## MnNi3Al2 in I4/mmm, I4/mmm order with 67% unlike pairs
PBEsol results
magnetic moment per atom: 0.66 μB per atom

## LiAgP2Se6 in C2
PBEsol results
formation energy from the elements: -0.23 eV atom⁻¹

## ordered W0.5Mo0.5SSe in P-6m2
GLLB-SC results
calculated smallest direct gap: 0.872 eV
lab value: W0.5Mo0.5SSe (alloy, P63/mmc): optical gap 1.74 eV (nanostructure, UV-Vis absorbance)

## LuCoGa5 in P4/mmm
PBEsol results
density of states N(E) averaged over approximately EF ± 0.2 eV: 0.301 states/eV per atom

## Pt2Ru2GeSi3 in Pm
PW91 results
remark: doubtful
density of states N(E) averaged over approximately EF ± 0.2 eV: 0.114 states/eV per atom

## TiSnS2Se2, sheet
PBE results
remark: doubtful
valence band maximum below the vacuum level: 5.84 eV

## Na2FBr in R-3m
PBE results
volume: 20.2 A^3/atom

## ordered In0.5Al0.5Sb in P3m1, +0.5% biaxial strain in the (0001) plane
HSE06 results
calculated smallest direct gap: 0.998 eV

## double perovskite Sr2MgWO6 in I4/m
r2SCAN results
remark: without LO-TO splitting
highest phonon wavenumber at q = 0 (without LO–TO splitting): 853 cm-1
lab value: highest zone-centre phonon 857 cm⁻¹ (powder, Raman)

## HgCd5Se2Te4 in P3m1
PET-OMat-S (machine-learned potential) results
formation energy from the elements: -0.44 eV atom⁻¹

## Mn5Si3 in P6_3/mcm, -3% biaxial strain in the (0001) plane
r2SCAN results
volume: 10.5 A^3/atom
lab value: unstrained Mn5Si3 (P63/mcm): volume 12.44 Å³/atom (diffraction)

## AgCrSSe in R3m, +1.5% uniaxial strain along [0001], other dimensions held
LDA+U results
magnetic moment per atom: 0.75 μB per atom

## RhCo in Fd-3m
MACE-MPA-0 (machine-learned potential) results
bulk elastic modulus: 224 GPa

## Cd3Mn2Te5 in R-3m, +1.5% uniaxial strain along [11-20]
PBEsol results
remark: not the ground state
magnetic moment per atom: 0.90 μB per atom

## Sc2Se3 in Pnma, +1% biaxial strain in the (100) plane
PBE results
remark: doubtful: the gap is so narrow that the bands may be inverted
harmonic mean of the directional hole effective masses: 0.526 m₀

## HfPtS4 in P2/m
LDA results
harmonic mean of the directional hole effective masses: 0.501 m₀

## W3MoSe8 in P-6m2, -3% biaxial strain in the (0001) plane
HSE06@PBE results
calculated band gap: 1.29 eV

## W2MoGeSi5 in Cm, +1% biaxial strain in the (001) plane
r2SCAN results
density of states N(E) averaged over approximately EF ± 0.2 eV: 0.078 states/eV per atom
E_strain: 4.693 meV atom⁻¹
average in-plane stress (tensile positive): 5.401 GPa

## HfZrCN in R3m
LDA results
density of states N(E) averaged over approximately EF ± 0.2 eV: 0.248 states/eV per atom
mean Fermi velocity ⟨vF⟩: 8.362 10⁵ m/s

## ordered BaCuP0.5Sb0.5 in P-6m2, +3% biaxial strain in the (0001) plane
PBE results
remark: doubtful
density of states N(E) averaged over approximately EF ± 0.2 eV: 0.137 states/eV per atom

## SiC in Cm
GFN1-xTB (tight binding) results
density of states N(E) averaged over approximately EF ± 0.2 eV: 0.116 states/eV per atom

## Zr2S3Se in P3m1
PBE+D3(BJ) results
volume: 22.6 A^3/atom

## PtAg5 in P-3m1
MACE-MPA-0 (machine-learned potential) results
elastic tensor component C44: 23.98 GPa
VRH Poisson's ratio: 0.354
polycrystalline P-wave velocity: 3.569 km s⁻¹
vt (polycrystal): 1.698 km s⁻¹
Debye temperature from elastic constants: 219.7 K

## Dy4NiCd in F-43m
PBE results
formation energy from the elements: -0.31 eV atom⁻¹